Calculated properties

triclinic AgHgF6 (P-1), neutral point defect V_F (site 3 of 3), supercell size: 32 atoms by DFT-HSE06 -> D(E) averaged from about 0.4 eV below to about 0.4 eV above EF 0.136 states/eV per atom
orthorhombic Mg2HgZn2Te5 (Imm2), (100) slab, 8.9 Å slab by DFT-HSE06 -> average nearest-neighbor distance ⟨dNN⟩ 2.668 angstrom, separation of the film's two opposite outermost atomic planes 7.189 angstrom, shortest interatomic distance 2.597 angstrom
Ni2CuAl3 (P4/mmm), Au substituting for Cu, 1 in 4 by PBEsol+DMFT -> largest lasting magnetic moment of any d shell in the paramagnetic regime 0.037 μB, highest instantaneous on-site magnetic moment of the d electrons 0.925 μB
vanadium diboride, (10-11) surface slab, ~8 Å thick, outermost V replaced by Ti by mBEEF -> work function 4.52 eV
ilmenite-type magnesium metagermanate (R-3), point defect Zn_Ge, 1 out of 8 by DFT-PBEsol -> theoretical maximum gap around the Fermi energy 3.308 eV, theoretical energy separation between the highest filled and lowest empty states 0.431 eV; vs measured: undoped MgGeO3 (Pbca): optical gap 5.68 eV (polycrystal, 295 K, diffuse reflectance)
hexagonal ScZr2Zn6 (P6/mmm) by PET-MAD-S 1.6 (machine-learned potential) -> minimum optical phonon frequency ω_min at the Γ point (imaginary modes negative) 79.18 cm⁻¹
HgSnS (P-1), neutral S interstitial, 36-atom cell, from the pure elements by DFT-HSE06 (remark: doubtful: it includes the strain energy of another functional's geometry) -> formation energy 0.43 eV
triclinic potassium germanium chloride (P-1), neutral point defect V_Cl (4-fold site), vs. pure elements, 30 atoms/cell by DFT-r2SCAN -> formation energy 2.88 eV
tetragonal Mn3FeNi2 (P4/mmm), (110) slab, 4.0 Å slab by DFT-PBEsol -> D(E) averaged from about 0.2 eV below to about 0.2 eV above EF 0.766 states/eV per atom, spin polarization near the Fermi level -20.36 %, maximum local spin moment 3.649 μB
Pd7Cu4In (P-1) by DFT-HSE06 -> D(E) averaged from about 0.4 eV below to about 0.4 eV above EF 0.273 states/eV per atom
trigonal V2SnO6 (P-31m) by AM05 -> D(E) averaged from about 0.4 eV below to about 0.4 eV above EF 0.490 states/eV per atom, spin polarization near the Fermi level 63.54 %, maximum local spin moment 0.808 μB
orthorhombic TaNb2 (Cmmm), neutral point defect Ta_Nb (next to 8 Nb), supercell size: 24 atoms by r2SCAN+SOC -> D(E) averaged from about 0.4 eV below to about 0.4 eV above EF 1.343 states/eV per atom
Na4MgSi2Se6 (C2) by DFT-r2SCAN -> average volume per atom 23.5 Å³/atom
tetragonal Sc5SbTe4 (I4/m), point defect Br_Te, 1 out of 12 by DFT-HSE06 -> energy of substitution 0.89 eV
triclinic PtTeSe4 (P-1), two-dimensional (2D) nanosheet, 2L by HSE06+D3(BJ) -> ionization potential (IP) 5.48 eV
orthorhombic InAl4As3Sb2 (Imm2), (100) slab, 8.4 Å slab by DFT-HSE06 -> theoretical band gap Eg 1.35 eV
rhombohedral SnSb2Te4 (R-3m), point defect Y_Sb, 1 out of 8 by rVV10 -> energy of substitution -3.04 eV
rhombohedral La2Sc (R32), (10-10) slab, 5.3 Å slab by DFT-r2SCAN -> average nearest-neighbor distance ⟨dNN⟩ 3.223 angstrom, separation of the film's two opposite outermost atomic planes 3.959 angstrom, shortest interatomic distance 3.121 angstrom
CuAsSe2, (100) film, about 8 Å thick (on the ordered crystal's own axes), with Sb for the outermost As by DFT-HSE06 -> theoretical band gap Eg 0.87 eV
tetragonal Hf4RuRh3 (I4/mmm), (100) slab, 11.3 Å slab by DFT-HSE06 -> theoretical band gap Eg 0.00 eV
rhombohedral Mg8LaSb6 (R-3), point defect Pb_Sb, 1 out of 12 by DFT-HSE06 (remark: doubtful) -> D(E) averaged from about 0.4 eV below to about 0.4 eV above EF 0.162 states/eV per atom
mitrofanovite Pt3Te4, point defect Li_Pt (next to 3 Pt and 3 Te), 1 out of 12 by DFT-HSE06 -> D(E) averaged from about 0.4 eV below to about 0.4 eV above EF 0.282 states/eV per atom
B2 ScCo, point defect W_Sc, 1 out of 16 by SCAN+rVV10 (remark: doubtful: the moment doesn't fit the electron count, so bands are partly filled on this k-mesh) -> total magnetization of the cell 8.578 μB, maximum local spin moment 1.186 μB
Ga8N3P3Sb2 (P1), O substituting for N (site 3 of 3), 1 in 6 by DFT-r2SCAN -> lattice parameter a 3.928 angstrom, unit-cell parameter b 6.989 angstrom, cell parameter along the c axis 12.30 angstrom, mean distance between the dopant and its 4 nearest neighbours 2.152 angstrom, ΔV_atom/V_atom 3.216 %